Crystal & Symmetry & Case & Theory & Remark & Result & measured \\
\hline
zinc silicon nitride & P3m1 & +1.6% uniaxial strain along [1-100], other dimensions held & PET-OMAD-S (machine-learned potential) & - & strain energy 2.562 meV/atom; σ_uniaxial (tensile > 0) 4.970 GPa & - \\
SnLi₂N₂ & P-3m1 & +1.5% uniaxial strain along [0001] & PBEsol & without LO-TO splitting & highest Γ-point phonon frequency 572 cm^-1 & - \\
Ge₂STe & Cm & at 6 GPa & PET-MAD-S 1.6 (machine-learned potential) & - & V/N 21.6 Å³/atom & - \\
KSbN2O8 & R-3 & -3% biaxial strain in the (0001) plane & PBE+D3(BJ) & - & calculated smallest direct gap 2.428 eV & - \\
CsCl-type ruthenium aluminide & - & -1.2% biaxial strain in the (001) plane & PBE & - & lowest ω_opt(Γ) (< 0 if imaginary) 317.3 cm^-1 & - \\
bismuth niobate & P-4m2 & - & MACE-MPA-0 (machine-learned potential) & - & V/N 12.6 Å³/atom & BiNbO4 (P-1): volume = 13.55 Å³/atom (diffraction) \\
InScN2 & P3m1 & - & PET-MAD-S 1.6 (machine-learned potential) & - & V/N 15.0 Å³/atom & - \\
Al₂InP₂As & P3m1 & - & SevenNet-l3i5 (machine-learned potential) & - & lowest ω_opt(Γ) (< 0 if imaginary) 60.46 cm^-1 & - \\
beta-Zr₂N₂S & - & - & HSE06 & - & calculated E_gap 1.45 eV & Zr2N2S (P63/mmc): optical gap = 2.9 eV (film, nanostructure, 99 nm, ellipsometry) \\
B33 NiZr & Cmcm & at 5 GPa & r2SCAN & - & DOS near E_F (about ±0.2 eV) 0.578 states/eV per atom; avg. Fermi velocity v_F 3.588 10⁵ m/s & - \\
TiTa₃B₄ & Pm-3m & - & PET-OMat-S (machine-learned potential) & - & incompressibility 227 GPa & - \\
Mo₄WAs₄P & Cm & +2.4% biaxial strain in the (001) plane, other dimensions held & PET-MAD-S 1.6 (machine-learned potential) & - & strain energy 24.97 meV/atom; direction-averaged in-plane stress σ_ip (positive for tension) 9.969 GPa & - \\
monoclinic AlNbO4 & C2/m & - & HSE06@PBE & - & calculated smallest direct gap 5.940 eV & - \\
Ge2SiN4 & Cc & -2% uniaxial strain along [010] & HSE06 & - & calculated E_gap 4.29 eV & - \\
AlGa₃P₄ & R3m & at 4.5 GPa & GFN1-xTB (tight binding) & - & V/N 21.0 Å³/atom & - \\
CsBaBr3 & Pnma & on the lattice of CsPbBr3 & LDA & - & CBM effective mass 0.70 mₑ & - \\